Calculated properties

According to rev-vdW-DF2, the point defect O<sub>N</sub> in ReNCl<sub>4</sub> (I4) (1 in every 4 substituted) (remark: doubtful: the moment doesn't fit the electron count, so bands are partly filled on this k-mesh) has a net spin magnetisation per cell of 0.804 μ_B and a largest local magnetic moment (spin contribution) of 0.502 μ_B. At the DFT (PBEsol) level, a two-dimensional (2D) nanosheet of Al<sub>8</sub>Te<sub>4</sub>SeS<sub>3</sub> (remark: doubtful) shows an IP of 4.92 eV. At the DFT (PBE) level, NaBaP<sub>6</sub> (Cm) shows a lattice parameter a of 9.553 Å, a length of lattice vector b of 7.081 Å and a c of 6.135 Å. At the WC level, the (100) face of ZnMg<sub>4</sub>O<sub>5</sub> (C2/m) (12.9 Å thin film) shows an IP of 4.07 eV. According to DFT (PBEsol), the (010) surface of TaWSi4 (Cmmm) (8.0 Å film) has a N(E) within ~0.2 eV of E<sub>F</sub> of 0.379 states/eV per atom. At the rVV10 level, Ge<sub>2</sub>SbGaTe<sub>4</sub>Se (P3m1) shows an E<sub>f</sub> of -0.14 eV atom⁻¹. At the DFT (PBE) level, the (11-20) face of RuMo (P-6m2) (5.5 Å thin film) shows a specific surface energy of 2.65 J m-2. According to DFT (r2SCAN), a neutral Hf vacancy (next to 5 S and 1 Se) in a sheet of Hf2S3Se (36-atom cell) has a vertical height h between the lowest and highest atoms of 3.147 Å, an average outward breathing displacement of the defect's nearest neighbours of -0.303 Å and a maximum atomic displacement in the host lattice of 2.116 Å. At the DFT (PBEsol) level, the point defect As<sub>In</sub>[0] in Ga<sub>3</sub>InAs<sub>4</sub> (R3m) (32 atoms/cell) (remark: doubtful) shows a net spin magnetisation per cell of 0.187 μ_B and a largest local magnetic moment (spin contribution) of 0.028 μ_B. At the DFT (PBE) level, a (110) film of CoAl (about 10 Å thick) shows a N(E) within ~0.2 eV of E<sub>F</sub> of 0.590 states/eV per atom. At the DFT (PBE) level, Sn substituting for Al (next to 11 Al, 2 Cu and 2 Ir) in IrPtCu2Al8 (C222) (1 in 24) shows a lattice parameter a of 5.020 Å, a length of lattice vector b of 8.694 Å, a c of 8.662 Å, a mean distance between the dopant and its 15 nearest neighbours of 3.051 Å and an atomic volume change ΔΩ/Ω<sub>0</sub> of 1.370 %. According to HSE06@PBE, the (010) face of InBiS<sub>3</sub> (P2<sub>1</sub>/m) (3.9 Å thin film) has a computed energy gap of 3.00 eV. Measurements on InBiS3 (Pnma) find a band gap of 1.3 eV (film, 500 nm, optical absorption). At the DFT (LDA) level, the (11-20) face of VTl<sub>2</sub>CS (P-6m2) (6.9 Å thin film) shows a net spin moment of 0.18 μ_B/atom. At the DFT (PBE) level, the (100) face of AlGaP<sub>2</sub> (P-4m2) (5.8 Å thin film) shows a specific surface energy of 0.87 J m-2. According to HSE03, the (010) face of GeSiN<sub>2</sub>O (Cm) (7.5 Å thin film) has a computed energy gap of 2.54 eV. At the r2SCAN+D3(BJ) level, a sheet of InGaS2 (P63mc) (4 layers) (remark: doubtful) shows an electron affinity of 5.54 eV. At the DFT (PBEsol) level, Pb substituting for Zn in NaZnAs (P4/nmm) (1 in 8) shows a substitutional energy of 1.91 eV. According to PET-OMAD-S+D3(BJ) (machine-learned potential), the point defect V<sub>Te</sub>[0] (site 2 of 3) in Sb<sub>2</sub>As<sub>2</sub>Se<sub>3</sub>Te<sub>3</sub> (Cm) (30-atom supercell, referenced to the pure elements) has a formation energy of 1.27 eV. At the DFT (PBEsol) level, Hg substituting for Al in V2AlC MAX phase (P63/mmc) (1 in 8) (remark: doubtful) shows a substitutional energy of 0.92 eV. According to DFT (r2SCAN), CuPt-ordered InAlP2 (R3m) (remark: doubtful: it includes the strain energy of another functional's geometry) has an E<sub>f</sub> of -0.53 eV atom⁻¹. According to DFT (LDA), the (010) face of TiZrSi<sub>2</sub> (Pmc2<sub>1</sub>) (5.1 Å thin film) has a N(E) within ~0.2 eV of E<sub>F</sub> of 1.200 states/eV per atom. According to DFT (PBEsol), the point defect V<sub>Sb</sub>[0] in MnCsSb (P4/nmm) (24 atoms/cell) (remark: doubtful) has a net spin magnetisation per cell of 0.333 μ_B and a largest local magnetic moment (spin contribution) of 3.909 μ_B. At the DFT (r2SCAN) level, Sn substituting for Lu in LaY2LuO6 (P3m1) (1 in 4) (remark: doubtful) shows a net spin magnetisation per cell of 1 μ_B and a largest local magnetic moment (spin contribution) of 0.126 μ_B. According to vdW-DF-C09, the point defect P<sub>S</sub> (6-fold site) in FeCsS<sub>2</sub> (Imm2) (1 in every 16 substituted) has a computed occupied-unoccupied gap of 0.000 eV. At the DFT (PBE) level, the point defect Zn<sub>Te</sub>[0] (site 1 of 2) in ZnTe (P6<sub>3</sub>mc) (Te-rich case, periodic cell with 32 atoms) (remark: doubtful: it includes the strain energy of another functional's geometry) shows a formation energy of 3.80 eV. At the DFT (PBEsol) level, the (100) face of Sc<sub>4</sub>YN<sub>5</sub> (C2/m) (9.3 Å thin film) shows an average nearest-neighbor distance of 2.088 Å, a separation of the film's two opposite outermost atomic planes of 7.823 Å and a min. internuclear distance of 2.005 Å. At the SevenNet-0 (machine-learned potential) level, a two-dimensional (2D) nanosheet of ScGe<sub>2</sub>SbS<sub>5</sub> (P3m1) (1-layer-thick film) (remark: doubtful: it includes the strain energy of another functional's geometry) shows an E<sub>f</sub> of -0.63 eV atom⁻¹. At the DFT (PBE) level, the (11-20) surface of ZnSnN2 (R3m) (3.4 Å film) shows an average nearest-neighbor distance of 1.945 Å, a separation of the film's two opposite outermost atomic planes of 1.884 Å and a min. internuclear distance of 1.922 Å. At the HSE06@PBE level, rutile GeO<sub>2</sub> (P4<sub>2</sub>/mnm) shows a computed largest E<sub>g</sub> near the Fermi energy of 3.322 eV and a computed occupied-unoccupied gap of 3.322 eV. As measured, it has a band gap of 4.68 eV (rutile, 10 K, optical absorption). According to DFT (PBE), the point defect V<sub>O</sub>[0] (next to 1 Mg and 3 Zn) in ZnMgO<sub>2</sub> (P3m1) (32-atom supercell, referenced to the pure elements) has a formation energy of 4.28 eV. According to DFT (PBE), the (110) face of cubic ZrC (5.0 Å thin film) has an electron work function of 3.45 eV. When ZrC (Fm-3m) is measured, the work function is 3.9 eV. According to DFT (LDA), the (010) face of AlGaSb<sub>2</sub> (Cm) (8.8 Å thin film) has an electron affinity of 4.02 eV.